Task: estimate the r2SCAN result for trigonal ordered Ge0.75Si0.25 [P3m1].
Answer: shear modulus μ 60 GPa and Young's modulus E 142 GPa

Task: estimate the r2SCAN result for Sr2BiScO6 [P21/c].
Answer: ρ_calc 6.31 g/cc, signed distance to the hull of all other phases (positive above) -57 meV/atom and cohesive energy of the solid 5.37 eV per atom

Task: estimate the the study of adsorption in HSE06+D4 (starting from r2SCAN+rVV10's structures) result for monoclinic AgHfInS4 (001) [P2/m].
Answer: energy of adsorption of CO from the D4-corrected HSE06 hybrid functional -0.72 eV

Task: estimate the r2SCAN result for trigonal C20CuHf8S16Ti24 (0001) [P3m1] (slab: large).
Answer: r²SCAN adsorption energy of H -0.24 eV, OH adsorption energy (r2SCAN) 0.82 eV and r2SCAN adsorption energy of H relative to that of OH -1.05 eV

Task: estimate the r2SCAN result for tetragonal NiPt5TaV [P4/mmm].
Answer: maximum local magnetic moment 1.85 Bohr magnetons, spontaneous magnetization 0.21 T, unsigned degree of spin polarisation at E_F 77 % and lowest energy among non-FM spin configurations, referenced to FM 16 meV per magnetic atom

Q: What does r2SCAN give for monoclinic BeGeN4SnZn [Pc]?
A: The ρ_calc is 5.97 g/cc, the signed distance to the hull of all other phases (positive above) is 26 meV/atom and the cohesive energy of the solid is 4.32 eV per atom.

Task: estimate the the study of doping limits (r2SCAN, against HSE06's band edges) result for Tl4Zr2Si3O12 [R-3c].
Answer: VBM-referenced Fermi energy at the hole-doping limit 0.17 eV and n-type doping limit below the CBM 1.33 eV

Q: What does PBEsol give for orthorhombic Ga2TaZn (111) [Cmmm]?
A: The WF is 4.5 eV.

Task: estimate the G0W0 with the Bethe-Salpeter equation (from r2SCAN) result for cubic O8SnZr3 [P-43m].
Answer: theoretical E_g^opt (G0W0+BSE) 5.45 eV, G0W0-BSE energy of the first direct exciton 5.50 eV and theoretical E_b of the optical-gap exciton 0.62 eV

Task: estimate the HSE06 result for SbAsO4 [P21/m].
Answer: theoretical bandgap energy 4.8 eV

Q: What does r2SCAN+rVV10 give for rhombohedral sodium hexahydroxogermanate(IV) [R-3]?
A: The K_0 is 40 GPa.

Q: What does PBEsol give for monoclinic Cs2CuRbS4SeW [P21/m]?
A: The theoretical direct band gap is 0.72 eV.

Task: estimate the r2SCAN result for La5Si4 [P41212].
Answer: K_0 59 GPa

Task: estimate the r2SCAN result for tetragonal FePt4 (121) [I4/m].
Answer: WF 5.4 eV

Q: What does r2SCAN give for L12 Rh3Zr (111) [Pm-3m]?
A: The E_surf is 2.3 J/m^2.

Q: What does r2SCAN give for rhombohedral Al12Ba7KMgO24Sb [R3m]?
A: The ρ_calc is 3.42 g/cc and the cohesive energy of the solid is 5.91 eV per atom.

Q: What does r2SCAN give for orthorhombic ordered MnCoNiGe0.25Si0.75 [Cmmm]?
A: The ρ_calc is 7.71 g/cc, the signed distance to the hull of all other phases (positive above) is 24 meV/atom, the cohesive energy of the solid is 4.70 eV per atom and the DOS at E_F is 0.27 per eV per atom.

Q: What does r2SCAN+rVV10 give for AgCu2SbS4 [I-42m]?
A: The ρ_calc is 4.90 g/cc, the signed distance to the hull of all other phases (positive above) is 27 meV/atom, the cohesive energy of the solid is 3.57 eV per atom and the DOS at E_F is 0.00 per eV per atom.

Task: estimate the PBEsol result for TeO2 [I41/a].
Answer: shear modulus μ 24 GPa and Young's modulus E 60 GPa
Experiment gives TeO2 (P41212) a Young's modulus of 45 GPa. Experiment gives TeO2 (paratellurite, P41212) a shear modulus of 20.4 GPa (298 K, isotropic average).

Task: estimate the r2SCAN result for orthorhombic GeScTa [Pnma] (remark: the magnetic order is undecided).
Answer: maximum local magnetic moment 0.16 Bohr magnetons, spontaneous magnetization 0.10 T, unsigned degree of spin polarisation at E_F 20 % and lowest energy among non-FM spin configurations, referenced to FM 3 meV per magnetic atom

Task: estimate the r2SCAN with independent particles and HSE06's gap, at 589 nm result for orthorhombic aluminium phosphide [Pbca] (gap: HSE06, wavelength: 589, thickness: 500).
Answer: sub-direct-gap refractive index n(589 nm) 2.87 and birefringence Δn at 589 nm for a photon energy below the direct gap 0.049

Q: What does r2SCAN, against HSE06's band edges give for interstitial Cu in HfGeO4 [I41/a]?
A: The position of the defect's donor level below E_CBM is 1.45 eV, the energy of the defect's acceptor level (E_VBM = 0) is 4.76 eV and the distance of the deepest charge transition level from the closer band edge is 2.59 eV.

Q: What does r2SCAN give for rhombohedral Ge3O12Te2 (10-11) [R-3]?
A: The E_surf is 0.6 J/m^2.

Q: What does r2SCAN give for tetragonal Cu5Ge2Ni (113) [P4/mmm] (spin-paired calculation)?
A: The E_surf is 1.2 J/m^2.

Task: estimate the HSE06 result for cubic Ac2O7Th2 [Fd-3m].
Answer: theoretical direct band gap 3.87 eV

Task: estimate the r2SCAN result for monoclinic ordered HgIn0.5GaAl0.5S4 [C2].
Answer: K_0 40 GPa

Task: estimate the r2SCAN result for trigonal AlCu3Zn2 [P-3m1].
Answer: V/N 13 Å³/atom

Q: What does r2SCAN+rVV10 give for rhombohedral AgNiO4V [R-3]?
A: The K_0 is 105 GPa.

Task: estimate the r2SCAN result for tetragonal AlRu2Ti [P4/mmm].
Answer: shear modulus μ 103 GPa and Young's modulus E 269 GPa

Task: estimate the r2SCAN result for Sr(NO3)2 [Pa-3].
Answer: K_0 37 GPa
In the lab, Sr(NO3)2 (Pa-3) shows a bulk modulus of 33.7 GPa (at 293 K).

Task: estimate the PBEsol result for AgAl2O4 [P21/m].
Answer: largest {hkl} Wulff area fraction 76 % and elongation of the Wulff shape 1.05

Task: estimate the r2SCAN result for a (0001)-oriented surface of tuite (TCP).
Answer: ionization potential 4.9 eV